{"formula": "monoclinic hafnium oxide(010)", "sg": "#14", "case": "t_film = 5.2 Å", "xc": "DFT (PBE)", "remark": "doubtful: the cell's symmetry or starting geometry may have kept it from a lower structure", "γ_surf [J/m2]": 2.39}
{"formula": "WC-type molybdenum phosphide", "xc": "DFT (PBE)", "V/N [A^3/atom]": 14.5, "measured": "volume 14.35 Å³/atom (diffraction)"}